Computed values

CdSb2O6 (P-31m) was studied in MACE-MPA-0 (machine-learned potential), where its atomic volume equals 13 Å3/atom.

Within HISS, InAu<sub>4</sub>Ba<sub>2</sub>Si<sub>3</sub> (P-4m2) is found to have an atomic volume of 22 Å3/atom.

PbAgLa (P6<sub>3</sub>mc) was studied in HSE06, where its atomic volume equals 28 Å3/atom.

Nb2Co4AlGa (I-4m2) was studied in PBEsol, where its atomic volume equals 13 Å3/atom.

Fe<sub>3</sub>Mn (Pmma) was studied in MACE-MPA-0 (machine-learned potential), where its atomic volume equals 11 Å3/atom.

Cu<sub>2</sub>NiPd<sub>3</sub> (P4/mmm) was studied in vdW-DF-cx, where its atomic volume equals 13 Å3/atom.

Within r2SCAN+rVV10, C<sub>7</sub>H<sub>5</sub>ClO<sub>2</sub> (P2<sub>1</sub>) is found to have an atomic volume of 10 Å3/atom. Experimentally, C7H5ClO2 (P21) has a volume of 11.10 Å³/atom (298 K, diffraction).

Within SCAN+rVV10, Sn3GeTe4 (P2/c) is found to have an atomic volume of 30 Å3/atom.

AlMo<sub>4</sub>Ti (C2/m) was studied in EAM (force field), where its atomic volume equals 16 Å3/atom.

Within rev-vdW-DF2, ordered SnZnTe<sub>0.5</sub>S<sub>0.5</sub>Se (P3m1) (at 4 gigapascals) is found to have an atomic volume of 25 Å3/atom.

AuPd (R-3m) was studied in TPSS, where its atomic volume equals 16 Å3/atom.

Within PBEsol, GaCuAu<sub>2</sub> (P4/mmm) is found to have an atomic volume of 15 Å3/atom.